MgSiO3 post-perovskite
functional: mBJ
remark: doubtful
m_h* (harmonic average over directions): 1.329 m0

Ni2Ga2Al (P-3m1, no. 164)
functional: DFT-LDA
computed energy band gap: 0.00 eV

Ag2AlFeCl6I2 (P1), 1 + 1 superlattice
functional: DFT (PBEsol)
m_h* (harmonic average over directions): 1.455 m0
maximum site-projected spin moment: 3.569 μ_B

VPt2Ga (P63/mmc)
functional: PET-OMat-S (machine-learned potential)
formation enthalpy: -0.41 eV atom⁻¹

Sc3Bi2Te (P-3m1)
functional: DFT-LDA
near-Fermi-level density of states (DOS, window half-width ≈ 0.4 eV): 0.486 states/eV per atom

Nb5RuSi2 (P-4m2, no. 115)
functional: DFT (PBEsol)
Debye temperature Θ_D from the average sound velocity: 488.8 K

MoWAl10 (P312, no. 149), SL with (m, n) = (1, 1)
functional: hybrid DFT (HSE06)
bulk modulus: 134 GPa

Pb2SeS (R-3m, no. 166), SL with (m, n) = (1, 1)
functional: WC
bulk modulus: 61 GPa

L12 TiPd3 (Pm-3m)
functional: DFT (r2SCAN)
formation enthalpy: -0.66 eV atom⁻¹
expt.: TiPd3 (P63/mmc): formation enthalpy -260 kJ/mol (powder, direct synthesis calorimetry)

Pt2B (Pnnm, no. 58)
functional: DFT (PBEsol)
near-Fermi-level density of states (DOS, window half-width ≈ 0.4 eV): 0.311 states/eV per atom
Voigt–Reuss–Hill shear modulus: 65.04 GPa
Hill Young's modulus E_H: 179.8 GPa
maximum zone-centre phonon frequency ω_max of the modelled cell: 602.9 cm-1
Poisson's ratio (Hill): 0.382
polycrystalline longitudinal sound velocity: 4.446 km/s

TaRu2In (Fm-3m)
functional: PET-OMat-S (machine-learned potential)
formation enthalpy: -0.30 eV atom⁻¹

InGaSe2, 2D slab, 2L, θ = 180°, Se atop Se
functional: MACE-MPA-0+D3(BJ) (machine-learned potential)
bilayer binding energy: 0.160 J/m²